Computed values

GW (G0W0@PBE) run on tetragonal ordered In0.5Al0.5P in No. 115, +1.6% biaxial strain in the (001) plane, other dimensions held finished: calculated band gap = 2.1 eV [measured: In0.5Al0.5P (alloy, F-43m): smallest direct gap 2.61 eV (film, 6e+17 carriers per cm³, p-type cladding layer in laser structure, photoreflectance)]
rSCAN run on γ-P3N5 in Imm2, -3.6% biaxial strain in the (001) plane finished: volume = 9 Å³/atom [measured: unstrained P3N5 (Imm2): volume 9.25 Å³/atom (diffraction)]
r²SCAN run on tetragonal SnHf3O8 in No. 115 (remark: doubtful: it includes the strain energy of another functional's geometry) finished: enthalpy of formation = -3.3 eV atom⁻¹
PBE0 run on cubic GaLaO3 finished: calculated band gap = 5.4 eV [measured: GaLaO3 (Pnma): band gap 4.4 eV]
GGA-PBEsol run on trigonal ordered SnZnS1.5Se0.5 in No. 156 finished: enthalpy of formation = -0.5 eV atom⁻¹
GGA-PBE run on cubic InAu in No. 221 finished: average DOS within approximately ±0.2 eV of the Fermi level = 0.424 states/eV per atom, energy relative to the P4/mmm phase = 14.25 meV/atom
rev-vdW-DF2 run on monoclinic ReMoSe4 in No. 8, on the lattice of MoReS4 finished: calculated band gap = 0.0 eV
GGA-PBEsol run on rhombohedral ordered Cs2Hf0.5Ti0.5Cl6 in No. 166, at 2 GPa finished: relative volume change = -10.87 %
DFT-LDA run on HgAl2S4 in Fd-3m (remark: doubtful: it includes the strain energy of another functional's geometry) finished: enthalpy of formation = -1.0 eV atom⁻¹
HSE06@PBE run on TlI in Fm-3m, -0.5% biaxial strain in the (001) plane finished: calculated band gap = 2.7 eV [measured: unstrained TlI (Cmcm): band gap 2.8 eV]
GGA-PBE run on rhombohedral Cu2AgCo in No. 160 (remark: doubtful: it includes the strain energy of another functional's geometry) finished: enthalpy of formation = 0.2 eV atom⁻¹
r²SCAN run on tetragonal Hf2ScKO6 in No. 121 (remark: doubtful) finished: electron effective mass m* = 4.68 m0
GGA-PBEsol run on orthorhombic WVN2 in No. 25, +0.8% biaxial strain in the (001) plane finished: distance from vanadium to the furthest atom in its first coordination sphere = 2.117 Å, lattice strain Δd/d_0 of the (001) planes = -0.432 %
GGA-PBEsol run on monoclinic ordered In0.25Al0.75As0.25P0.75 in No. 8 finished: hole conductivity effective mass (directional harmonic mean) = 0.296 m0
GGA-PBEsol run on monoclinic CoReGe2 in No. 4, on the lattice of ReCoSi2 finished: mean nearest-neighbour distance = 2.341 Å, mean first-shell distance at the Ge site = 2.369 Å
PBE+D3(BJ) run on romarchite (SnO), +2% biaxial strain in the (001) plane finished: strain energy per atom = 6.455 meV/atom, mean in-plane stress σ_∥ (positive = tensile) = 3.084 GPa
DFT-LDA run on trigonal ordered Sc0.5Ga0.5N in No. 156, at 3 GPa finished: volume = 12 Å³/atom
GFN1-xTB (tight binding) run on ordered WS1.5Se0.5, isolated sheet, +2% biaxial strain in its plane finished: electron effective mass m* = 0.38 m0
MEAM (force field) run on fcc Co, started as fcc finished: volume = 11 Å³/atom [measured: volume 11.13 Å³/atom (291 K, diffraction)]
GGA-PBEsol run on marcasite-type RuSb2, +1.5% biaxial strain in the (100) plane, other dimensions held finished: mean nearest-neighbour distance = 2.646 Å, d_min(Ru–first shell) = 2.646 Å, distance from ruthenium to the furthest atom in its first coordination sphere = 2.665 Å
GGA-PBE run on trigonal ordered MoSSe0.5Te0.5 in No. 156 finished: calculated minimum direct band gap = 1.090 eV
GGA-PBEsol run on trigonal ordered Ge0.5Si0.5C in No. 156, -1% biaxial strain in the (0001) plane finished: strain energy per atom = 3.980 meV/atom, mean in-plane stress σ_∥ (positive = tensile) = -5.621 GPa
WC run on orthorhombic TiSnSrBaO6 in No. 47 finished: enthalpy of formation = -2.9 eV atom⁻¹
GGA-PBE run on cubic IrBiBa2O6 in No. 225 finished: volume = 16 Å³/atom
GGA-PBEsol run on AgS in C2/c, -2.4% biaxial strain in the (001) plane finished: volume = 19 Å³/atom
MACE-MPA-0 (machine-learned potential) run on cubic Ir4AlLiO8 in No. 216 finished: volume = 11 Å³/atom
rev-vdW-DF2 run on PbTiCl6 in R3, +3% biaxial strain in the (0001) plane finished: unit-cell edge length a = 7.001 Å, density = 3.391 g cm⁻³, mean nearest-neighbour distance = 2.422 Å, d_min(Cl–first shell) = 2.331 Å, distance from chlorine to the furthest atom in its first coordination sphere = 2.399 Å, lattice strain Δd/d_0 of the (0001) planes = -1.857 %
GGA-PBEsol run on trigonal ordered Sc0.25Al0.75N in No. 156 finished: electron effective mass m* = 0.92 m0
GGA-PBEsol run on ScIn3N4 in P3m1 finished: volume = 15 Å³/atom
r²SCAN run on cubic WNiSr2O6 in No. 225, on the lattice of Ba2NiWO6 finished: magnetic moment = 0.2 μB/atom
GGA-PBE run on Ga2AlN3 in Cm, +1.5% biaxial strain in the (001) plane finished: strain energy per atom = 5.303 meV/atom, mean in-plane stress σ_∥ (positive = tensile) = 4.992 GPa
DFT-LDA run on ZnBi2SnO6 in R3 finished: hole conductivity effective mass (directional harmonic mean) = 2.093 m0